Calculated properties

* SnSc₄AsTe₂ (P2/m), same cell size and shape as Sc₄GeAsTe₂: HSE06 bulk elastic modulus 87 GPa
* YOBr (yttrium oxide bromide) (P4/nmm): HSE06+D3 volume per atom 20.8 Å3/atom
* CdGeO2 (Cm): rev-vdW-DF2 (remark: doubtful: it relaxed to a cell whose proportions differ from the given one's by over 8%) formation energy per atom -1.20 eV/atom
* CrCo₈ intermetallic (I4/mmm): PBEsol (remark: doubtful) N(E) within ~0.2 eV of EF 1.251 states/eV per atom, spin polarisation of the electronic states near the Fermi level -55.73 %, max. atomic spin moment ms 1.600 μB
* 1T-niobium(IV) selenide (P3̄m1), ε_[112̄0] = -1.2%, uniaxial: optB88-vdW volume per atom 22.5 Å3/atom; vs measured: unstrained NbSe2 (P-6m2): volume 22.24 Å³/atom (diffraction)
* ordered Cd₀.₅Hg₀.₅S₀.₂₅Te₀.₇₅ (P3m1), ε_biax = -1% in the (0001) plane: r2SCAN+D4+SOC volume per atom 31.9 Å3/atom
* TlC₄O₂F₂ (P1̄), uniaxial strain ∥ [010]: +1.5%, transverse dimensions constant: PBEsol theoretical Eg^dir 3.083 eV
* FeCo₂Rh intermetallic (I4̄m2): PET-OMat-S (machine-learned potential) formation energy per atom 0.03 eV/atom